{"compound": "smithsonite (zinc(II) carbonate)", "method": "GW (G₀W₀@PBE)", "computed band gap [eV]": 6.0}
{"compound": "titanium orthosilicate", "space_group": "P-421m, #113", "method": "LAK", "computed band gap [eV]": 2.1}
{"compound": "rock-salt CsF", "space_group": "Fm-3m", "method": "HSE06@PBE", "computed band gap [eV]": 7.5, "observed": "band gap = 9.9 eV"}
{"compound": "Re2OsB2", "space_group": "P4/mbm", "method": "r2SCAN+rVV10", "computed band gap [eV]": 0.0}
{"compound": "rutile tin(IV) oxide", "system": "+3% [001] uniaxial strain, lateral dimensions fixed", "method": "GGA-PBEsol", "computed band gap [eV]": 0.5, "observed": "unstrained SnO2 (P42/mnm): band gap = 3.6 eV (0 K)"}
{"compound": "MgLiSn", "space_group": "F-43m, #216", "system": "uniaxial [111] strain of +1%", "method": "DFT-LDA", "computed band gap [eV]": 0.0}
{"compound": "RbScCuN2", "space_group": "P-4m2", "method": "PW91", "computed band gap [eV]": 0.0}
{"compound": "InScN2", "space_group": "C2/m, #12", "method": "revPBE", "computed band gap [eV]": 1.4}
{"compound": "BiSbSe3", "space_group": "R3m, #160", "system": "uniaxial [11-20] strain of -1.5%", "method": "PBE+D3(BJ)", "computed band gap [eV]": 0.0}
{"compound": "caesium peroxide", "space_group": "Immm, #71", "system": "pressure: 1 GPa", "method": "r2SCAN meta-GGA", "computed band gap [eV]": 2.1}
{"compound": "Si3GeSn2", "space_group": "Imm2, #44", "method": "DFT-LDA", "computed band gap [eV]": 0.2}
{"compound": "M'-YTaO4", "space_group": "P2/c", "system": "started as P2/c", "method": "r2SCAN meta-GGA", "computed band gap [eV]": 4.5, "observed": "optical gap = 5.1 eV (at an unstated temperature, from absorption and luminescence, on a powder)"}
{"compound": "WMo3Se2Te6", "space_group": "P3m1", "system": "+0.75% uniaxial strain along [0001]", "method": "rVV10", "computed band gap [eV]": 0.2}
{"compound": "TaW2Mo2C5", "space_group": "P3m1, #156", "system": "pressure: 4.5 GPa", "method": "r2SCAN meta-GGA", "computed band gap [eV]": 0.0}
{"compound": "WMo3O12", "space_group": "Pm", "system": "+1.5% biaxial strain in the (001) plane", "method": "HSE06@PBE", "computed band gap [eV]": 3.2}
{"compound": "ScSbTe3", "space_group": "Cc, #9", "method": "GGA-PBE", "computed band gap [eV]": 0.6}
{"compound": "cubic perovskite CsCaBr3", "space_group": "Pm-3m", "system": "at 3 GPa", "method": "DFT-LDA", "computed band gap [eV]": 4.4}
{"compound": "MoSnSi", "space_group": "P3212, #153", "method": "HSE06@PBE", "computed band gap [eV]": 0.6}
{"compound": "Si5GeN8", "space_group": "Pm, #6", "system": "+4.5% isotropic strain within the (001) plane", "method": "GGA-PBE", "computed band gap [eV]": 3.1}
{"compound": "Cd3HgS2Se2", "space_group": "Pmm2, #25", "system": "-0.75% isotropic strain within the (100) plane", "method": "B3LYP", "computed band gap [eV]": 1.6}
{"compound": "hafnium zirconate", "space_group": "Pmmn, #59", "method": "HSE06 hybrid DFT", "computed band gap [eV]": 5.8}
{"compound": "Ag3Cl2Br", "space_group": "P-6m2, #187", "system": "at the lattice parameters of Na3Cl2Br", "method": "HSE06 hybrid DFT", "computed band gap [eV]": 2.1}
{"compound": "trirutile-type magnesium ditantalate", "system": "+1.6% [001] uniaxial strain, lateral dimensions fixed", "method": "HSE06@PBE", "computed band gap [eV]": 4.7, "observed": "unstrained MgTa2O6 (P42/mnm): band gap = 4.28 eV (absorption edge in optical transmission)"}
{"compound": "LaAgO2", "space_group": "R-3m, #166", "method": "HSE06@PBE", "computed band gap [eV]": 4.2}